According to HSE06, a sheet of WMoSe4 has a calculated bandgap energy of 2.05 eV.

At the PW91 level, the (010) orthorhombic CoCuSi₂ surface (No. 31) (10.4 Å film) shows a calculated bandgap energy of 0.00 eV.

At the WC level, the (101̄0) hexagonal Mo₃InSe₃ surface (No. 176) (15.2 Å film) shows a calculated bandgap energy of 0.00 eV. Measurements on bulk Mo3InSe3 (P63/m) find a band gap of 0 eV (a metal, no gap).

According to LDA, a two-dimensional structure of monoclinic diarsenic triselenide (As₂Se₃) (No. 12) (2 layers) has a calculated bandgap energy of 0.66 eV. Experimentally, bulk As2Se3 (P21/c) has a band gap of 1.99 eV (single crystal, 10 K, electroabsorption).

At the PBE level, the (101̄0) surface plane of hexagonal iron monoselenide (FeSe) (No. 186) (10.1 Å film) (remark: not the ground state) shows a calculated bandgap energy of 0.00 eV.

At the revPBE level, Sr2HfNbO6 (P4/mmm) shows a calculated bandgap energy of 0.00 eV.

According to HSE06@PBE, a two-dimensional structure of 1T-platinum disulphide (4 layers) has a calculated bandgap energy of 1.00 eV. Experimentally, PtS2 (P-3m1) has an optical gap of 1.6 eV (nanostructure, 1 layer).

At the PBE+D3(BJ) level, the (101̄0) wurtzite zinc monoxide surface (11.4 Å film) shows a calculated bandgap energy of 0.90 eV. In experiments on bulk ZnO (P63mc), the band gap is 3.2 eV (300 K).

At the PBE level, chalcopyrite MgSnAs₂ shows a calculated bandgap energy of 0.39 eV.

At the HSEsol level, the (100) tetragonal YSc₂InN₄ surface (No. 139) (4.6 Å film) shows a calculated bandgap energy of 2.14 eV.

According to HSE06, monoclinic Ge₂BiSbTe₅ (No. 8) (remark: doubtful) has a calculated bandgap energy of 0.15 eV.

According to PBEsol, the (112̄0) trigonal MgZnO₂ surface (No. 156) (8.2 Å film) has a calculated bandgap energy of 2.11 eV. Measurements on Mg0.5Zn0.5O (alloy) find a band gap of 4.5 eV (film).